DFT results

Within LDA, a two-dimensional (2D) nanosheet of 2H-WS<sub>2</sub> in P6<sub>3</sub>/mmc (4L) is found to have a calculated smallest valence-to-conduction band gap at the same k-point of 1.912 eV. Measurements on bulk WS2 (P63/mmc) find a smallest direct gap of 1.97 eV (spectroscopic ellipsometry).
The (110) surface plane of cubic K<sub>3</sub>Sb (17.4-Å-thick slab) was studied in PBEsol+D3(BJ) (remark: doubtful: the cells may differ in a second way, such as a distortion that only some of them made, so their differences needn't come from the stated change), where its calculated smallest valence-to-conduction band gap at the same k-point equals 0.615 eV. As measured, K3Sb (cubic, Fm-3m) has a band gap of 1.4 eV (p-type photocathode).
Janus SnSSe in P3m1 was studied in HSE06@PBE, where its calculated smallest valence-to-conduction band gap at the same k-point equals 1.980 eV.
Within HSE06@PBE, a two-dimensional (2D) nanosheet of SnGeSSe in Pmc2<sub>1</sub> (2L) is found to have a calculated smallest valence-to-conduction band gap at the same k-point of 1.867 eV.
MgZn<sub>2</sub>S<sub>3</sub> in Cm was studied in LDA, where its calculated smallest valence-to-conduction band gap at the same k-point equals 2.358 eV.
Within PBE, the (11-20) surface plane of CdSiCTe in P3m1 (3.9-Å-thick slab) is found to have a calculated smallest valence-to-conduction band gap at the same k-point of 1.581 eV.
A sheet of CuCl in P42/ncm (1 layer) was studied in HSE06, where its calculated smallest valence-to-conduction band gap at the same k-point equals 4.098 eV. Experimentally, bulk CuCl (F-43m) has a band gap of 3.4 eV (0 K).
A two-dimensional (2D) nanosheet of ZrAsBr in P3m1 (2L) was studied in r2SCAN, where its calculated smallest valence-to-conduction band gap at the same k-point equals 1.219 eV.
A two-dimensional (2D) nanosheet of α-GeS (3L) was studied in rVV10, where its calculated smallest valence-to-conduction band gap at the same k-point equals 1.509 eV. Measurements on bulk GeS (Pnma) find a smallest direct gap of 1.59 eV (single crystal, 295 K, photoreflectance).
The (010) surface plane of ordered Mg<sub>0.5</sub>Zn<sub>0.5</sub>O in Pmmn (4.2-Å-thick slab) was studied in revPBE+D3(BJ), where its calculated smallest valence-to-conduction band gap at the same k-point equals 2.342 eV. In the lab, Mg0.5Zn0.5O (alloy, P63mc) shows a band gap of 4.5 eV (film).
Within HSE06@PBE, ordered SnS<sub>0.5</sub>Se<sub>1.5</sub> in Cm is found to have a calculated smallest valence-to-conduction band gap at the same k-point of 1.633 eV.
Within PBEsol, the (010) surface of Hg2Zn3S4Se in Imm2 (5.9 Å film) is found to have a calculated smallest valence-to-conduction band gap at the same k-point of 1.096 eV.
Within PBE, Cd<sub>2</sub>ZnTe<sub>3</sub> in P3m1 is found to have a calculated smallest valence-to-conduction band gap at the same k-point of 0.572 eV.
Within revPBE+D3(BJ), a sheet of 2H-SnS2 in P-3m1 (2 layers) is found to have a calculated smallest valence-to-conduction band gap at the same k-point of 1.746 eV. In the lab, bulk SnS2 (P-3m1) shows a smallest direct gap of 2.88 eV (optical measurement).
Within WC, the (010) surface plane of Ge<sub>2</sub>Sb<sub>2</sub>Te<sub>5</sub> in Cm (6.0-Å-thick slab) is found to have a calculated smallest valence-to-conduction band gap at the same k-point of 0.814 eV. In the lab, bulk Ge2Sb2Te5 (hexagonal, P-3m1) shows an optical gap of 0.5 eV.
A two-dimensional (2D) nanosheet of Sb<sub>2</sub>Se<sub>3</sub> in Pnma (2L) was studied in PBE+D3(BJ), where its calculated smallest valence-to-conduction band gap at the same k-point equals 0.874 eV. Experiment gives bulk Sb2Se3 (orthorhombic, Pnma) a smallest direct gap of 1.17 eV (298 K).
The (001) surface of MgO in Fm-3m (6.3 Å film) was studied in HSE06@PBE, where its calculated smallest valence-to-conduction band gap at the same k-point equals 5.066 eV. In the lab, bulk MgO (Fm-3m) shows a band gap of 7.77 eV (reflectance).
trigonal Te in P3121 was studied in HSEsol, where its calculated smallest valence-to-conduction band gap at the same k-point equals 0.517 eV. As measured, Te (P3121) has a band gap of 0.33 eV (0 K, direct).
ZrSiC<sub>2</sub> in P3m1 was studied in PBEsol, where its calculated smallest valence-to-conduction band gap at the same k-point equals 0.703 eV.
ordered Bi<sub>2</sub>Se<sub>0.5</sub>S<sub>2.5</sub> in Pm was studied in r2SCAN+D4, where its calculated smallest valence-to-conduction band gap at the same k-point equals 0.960 eV.
The (100) surface plane of CdHfAs<sub>2</sub>O<sub>8</sub> in I-4m2 (6.9-Å-thick slab) was studied in PBEsol, where its calculated smallest valence-to-conduction band gap at the same k-point equals 2.926 eV.
Within HSE06@PBE, ordered W<sub>0.5</sub>Mo<sub>0.5</sub>Te<sub>2</sub> in Cm is found to have a calculated smallest valence-to-conduction band gap at the same k-point of 1.499 eV.
Within HSE06@PBE, the (010) surface plane of Na<sub>2</sub>SO<sub>4</sub>-V (12.2-Å-thick slab) is found to have a calculated smallest valence-to-conduction band gap at the same k-point of 6.134 eV.
A two-dimensional (2D) nanosheet of 2H-WSSe in P6<sub>3</sub>mc (4L) was studied in PBE+D3(BJ) (remark: doubtful: the gap is so narrow that the bands may be crossed or inverted), where its calculated smallest valence-to-conduction band gap at the same k-point equals 0.259 eV. In the lab, WSSe (alloy, P63/mmc) shows an optical gap of 1.77 eV (1 layer, micro-photoluminescence peak).